Computed values

calcium amide (Ca(NH2)2) (No. 141), (112) slab | r2SCAN+rVV10 (remark: perhaps lowered by a distortion) | surface energy 0.44 J/m^2
LiMgHf2Al2 (No. 115), (110) slab | DFT (PBE) | electron work function 3.59 eV
neodymium oxyselenide (Nd2O2Se) (No. 139) | r2SCAN meta-GGA | compression modulus 82 GPa
beta-niobium oxynitride | r2SCAN+rVV10 | mean atomic volume 10.7 Å3/atom [observed: volume = 10.65 Å³/atom (diffraction)]
zincblende zinc sulfide | r2SCAN+rVV10 | total magnetic moment per atom 0.00 μ_B/atom
MgGaAlTe4 (I-4) | r2SCAN+rVV10 | density 4.71 g/cm³ | cohesive energy of the solid 3.27 eV/atom
L1_2 Ir3V at V richness 0.89 | PBE (five facets) | average surface energy γ_avg 2.71 J/m^2 | share of {100} facets 11.0 % | dominant facet fraction 56.2 % | spread in electron work function (EWF) 400 meV
H on diamond (111) at −1% strain | DFT (PBEsol) (remark: counted from the hydrogen-terminated face) | surface stress change 0.000 N/m
TlAlTe2 (No. 140), (110) slab | HSE06, with the vacuum from r2SCAN+rVV10 | ionisation potential at the HSE06 level 4.62 eV | electron affinity χ calculated with HSE06 3.61 eV
B2 NiAl (Pm-3m), interstitial H | r2SCAN meta-GGA | E_bind (single H interstitial) -0.80 eV | relaxation volume of one H interstitial 3.3 Å³ | change in total magnetization of the cell upon insertion of one H atom 0.00 Bohr magnetons
Lu2Cu5Zn2S8 (Pm) | DFT (PBEsol) | mean atomic volume 18.0 Å3/atom
ZrIrGe (Pnma), no spin | r2SCAN meta-GGA | E_f -0.93 eV/atom
Sr2BiGaO6 (No. 87) | HSE06 hybrid DFT | theoretical band gap Eg 1.76 eV
RbYZnTe3 (No. 62) | r2SCAN+rVV10 | density 4.94 g/cm³ | signed distance to the hull of all other phases (positive above) 29 meV per atom | cohesive energy of the solid 3.65 eV/atom
BiCu3S3 (No. 160) | r2SCAN meta-GGA | density 6.38 g/cm³ | cohesive energy of the solid 3.51 eV/atom | density of states at the Fermi energy 0.025 per eV per atom [observed: BiCu3S3 (wittichenite, P212121): density = 6.19 g/cm³ (synthetic)]
GaGe14VO32 (No. 65) | r2SCAN+rVV10 | mean atomic volume 9.3 Å3/atom